C6H4F8N2O6 (P-1): theory against experiment

Volume: calculated: HSE06+D3 10.78 Å³/atom; r²SCAN+D3(BJ) 10.53 Å³/atom; r²SCAN+rVV10 10.13 Å³/atom; PET-OMat-S+D3(BJ) (machine-learned potential) 11.34 Å³/atom; HSE06+D3(BJ) 11.41 Å³/atom; rVV10 10.46 Å³/atom | lab: 11.69 Å³/atom (293 K, diffraction)